First-principles data

According to r2SCAN+D3(BJ), InSCl (P2_1/m) has a volume of 26.1 Å³/atom. According to vdW-DF2, ruthenium zinc phosphide (Ru2ZnP) (P4/mmm) has a volume of 14.3 Å³/atom. At the PET-OMAD-S (machine-learned potential) level, indium aluminum nitride (In2AlN3) (Fmm2) shows a volume of 11.5 Å³/atom. According to revPBE0, PbSnSe2 (R3m) has a volume of 30.9 Å³/atom. At the r2SCAN level, magnesium cadmium palladium silicide (MgCdPd3Si) (R3m) (-0.8% uniaxial strain along [1-100]) shows a volume of 16.1 Å³/atom. At the SevenNet-l3i5 (machine-learned potential) level, cobalt digermanide (CoGe2) (I4/mcm) shows a volume of 14.3 Å³/atom. According to r2SCAN+D4, Al2In3AsSb4 (R3m) (-0.5% biaxial strain in the (0001) plane) has a volume of 30.9 Å³/atom. At the rVV10 level, cobalt strontium iodide (CoSr2I6) (C2/m) shows a volume of 36.2 Å³/atom. At the PBEsol level, Zr3Ti2Ag intermetallic (P4/mmm) shows a volume of 19.4 Å³/atom. According to WC, cadmium zinc oxide (Cd3ZnO4) (P-43m) has a volume of 15.1 Å³/atom. At the PBEsol level, CdZnSeTe (P3m1) (-1.5% biaxial strain in the (0001) plane) shows a volume of 27.4 Å³/atom. According to r2SCAN, Mg6IrRh2Cu3 intermetallic (C2/m) (at 12 GPa) has a volume of 13.5 Å³/atom. According to PBEsol, YAP (yttrium orthoaluminate) (-1.6% biaxial strain in the (001) plane) has a volume of 9.9 Å³/atom. Measurements on unstrained YAlO3 (P63/mmc) find a volume of 12.34 Å³/atom (diffraction). According to Stillinger-Weber (force field), cadmium zinc sulfide (Cd3ZnS4) (Amm2) has a volume of 23.5 Å³/atom. According to SevenNet-l3i5 (machine-learned potential), Pt2Pd3 (I4/mmm) has a volume of 15.5 Å³/atom. At the PBEsol level, yttrium indium gallium nitride (YInGa2N4) (I-4) (-1.2% biaxial strain in the (001) plane) shows a volume of 13.7 Å³/atom. According to PBEsol, TiCo2Al2 (I4/mmm) has a volume of 13.0 Å³/atom. According to HSE06, In3BP3Sb (Amm2) has a volume of 23.6 Å³/atom. According to SOGGA, Al2Cu2Te3Se (C2) has a volume of 25.1 Å³/atom. According to r2SCAN, KH2N (P21/m) has a volume of 13.1 Å³/atom. Experiment gives KH2N (P21/m) a volume of 13.86 Å³/atom (diffraction). At the r2SCAN level, AlGa2P2As (Cm) shows a volume of 21.1 Å³/atom. At the PBEsol level, ruthenium nickel silicide (RuNi3Si8) (Pm-3m) (+1.6% biaxial strain in the (001) plane) shows a volume of 13.6 Å³/atom. According to N12, FePTe (P2_1/c) has a volume of 15.6 Å³/atom. At the HSE06 level, Ta3Cr intermetallic (P4/mmm) (+2% biaxial strain in the (100) plane) shows a volume of 16.9 Å³/atom. According to HSE06+D3(BJ), BrI (Cmcm) (remark: doubtful: it relaxed to a cell whose proportions differ from the given one's by over 8%) has a volume of 35.7 Å³/atom. According to PBEsol, Fr6H2Br3Cl (Cm) has a volume of 42.8 Å³/atom. At the MACE-MPA-0 (machine-learned potential) level, cesium potassium indium oxide (CsKIn2O2) (Cm) shows a volume of 27.6 Å³/atom. At the r2SCAN level, Mg2HfTiO6 (R3) (-1.5% uniaxial strain along [0001]) shows a volume of 10.7 Å³/atom. According to PBEsol, TaRhFe intermetallic (P6_3/mmc) has a volume of 13.5 Å³/atom. At the PET-MAD-S 1.6 (machine-learned potential) level, ScZrCu2Ga2 intermetallic (P-6m2) shows a volume of 16.7 Å³/atom. At the HISS level, HfPd intermetallic (P4/nmm) shows a volume of 18.3 Å³/atom. According to r2SCAN, silica (SiO2) (P6_322) has a volume of 15.7 Å³/atom. Measurements on SiO2 (P3221) find a volume of 12.56 Å³/atom (diffraction).